Compound	Symmetry	System	Functional	Remark	Result	experiment
Mg3PAs	Pmm2	+3% biaxial strain in the (010) plane	DFT (PBEsol)	-	total energy per atom referenced to zero strain 12.65 meV/atom; mean in-plane stress (negative in compression) 2.854 GPa	-
Mg3Zn2O5	C2/m	-1.5% uniaxial strain along [001]	rigid-ion Morse (force field)	-	volume per atom 9.3 Å3/atom	-
YInGeSiO7	P1	+2% biaxial strain in the (001) plane, other dimensions held	DFT (PBE)	-	total energy per atom referenced to zero strain 8.381 meV/atom; mean in-plane stress (negative in compression) 5.207 GPa	-
rhombohedral CdSnO3	-	-1% biaxial strain in the (0001) plane	PBEsol+D3	-	theoretical lowest direct bandgap 1.063 eV	unstrained CdSnO3 (ilmenite, R-3): band gap 3.07 eV
La4C2N5	#12	-	PET-OMat-S (machine-learned potential)	-	volume per atom 14.6 Å3/atom	-
BiInSb4Te9	-	isolated sheet	DFT (PBE)	doubtful: the k-points may have missed a band edge, or a crossing of bands	IP 4.80 eV	-
In2GaP2As	#156	-	GW (G₀W₀@PBE)	-	theoretical bandgap energy 0.80 eV	-
ZrMo2O8	-	sheet	DFT (PBE)	-	IP 8.80 eV	-
kesterite-type Cu2ZnSnS4	-	+1.12% shear strain between [100] and [001]	DFT (PBE)	doubtful: the gap is so narrow that the bands may be crossed or inverted	theoretical bandgap energy 0.08 eV	-
L10 NiCu	-	-	PW91	-	enthalpy of formation 0.07 eV/atom	-
barium bismuth niobium oxide (Ba2BiNbO6)	#123	at 4.5 GPa	DFT (PBE)	-	theoretical bandgap energy 0.00 eV	Ba2BiNbO6 (double perovskite, R-3): band gap 2.8 eV (film, 300 K, UV-vis-NIR absorption)
intermetallic Mo5Cr2	#69	+1% biaxial strain in the (001) plane	DFT (PBEsol)	-	longest Cr–X distance (X = first-shell neighbor) 3.103 Å; ε_⊥ (normal to the (001) plane) -0.970 %	-
potassium telluride (K2Te3)	#62	+1.5% biaxial strain in the (001) plane	DFT (PBEsol)	-	unit-cell parameter a 16.29 Å; lattice constant b 10.30 Å; c lattice constant 4.373 Å; density 4.174 g cm⁻³; average distance from each atom to its closest neighbor 3.120 Å; distance from potassium to the closest atom in its first coordination shell 3.508 Å	K2Te3 (Pnma): a = 15.938, b = 10.097, c = 4.686 Å (diffraction, on the paper's own axes)
ordered Ge1.5Si1.5N4	#6	+1.6% biaxial strain in the (001) plane, other dimensions held	r2SCAN meta-GGA	-	average distance from each atom to its closest neighbor 1.782 Å; distance from germanium to the closest atom in its first coordination shell 1.818 Å; longest Ge–X distance (X = first-shell neighbor) 1.864 Å	-
Cd3B2Si3C2	P-6m2	-	DFT (PBE)	-	enthalpy of formation 0.74 eV/atom	-
MgZnSSe	#156	at 1.5 GPa	PBEsol+U	-	theoretical bandgap energy 2.18 eV	-
cadmium selenide (CdSe)	#194	-	PET-MAD-S 1.6 (machine-learned potential)	-	VRH shear modulus G 16.06 GPa; modulus of elasticity (Hill average) 43.72 GPa; ΔE relative to P3221 -4.29 meV/atom	CdSe (P63mc): shear modulus 15.3 GPa, Young's modulus 42 GPa
GaAl3B2As6	#8	-	revPBE	-	harmonic mean of the directional hole effective masses 0.213 m₀	-
intermetallic TiRu3Al6	#38	at 10 GPa	MS2	-	D(E) averaged from about 0.2 eV below to about 0.2 eV above E_F 0.349 states/eV per atom	-
platinum phosphide (PtP2)	#15	-	r2SCAN meta-GGA	without LO-TO splitting	highest phonon wavenumber at q = 0 (without LO–TO splitting) 486 1/cm	-
PbCdS2	R3m	-	DFT (PBE)	-	harmonic mean of the directional hole effective masses 0.981 m₀	-
scandium gallium oxide (ScGaO3)	#161	-	PET-OMAD-S (machine-learned potential)	-	lowest optical-branch frequency at the BZ center (negative for an imaginary mode) 166.5 1/cm	-
Ti2CN	#166	at 7.5 GPa	DFT (PBEsol)	-	unit-cell parameter a 2.978 Å; c lattice constant 14.61 Å; density 5.406 g cm⁻³; average distance from each atom to its closest neighbor 2.105 Å; distance from titanium to the closest atom in its first coordination shell 2.104 Å; longest Ti–X distance (X = first-shell neighbor) 2.110 Å	-
aluminum zirconium niobium oxide (AlZr2NbO8)	#82	-3% uniaxial strain along [001]	CHGNet 0.3.0 (machine-learned potential)	-	total energy per atom referenced to zero strain 6.868 meV/atom; tension-positive uniaxial stress -6.502 GPa	-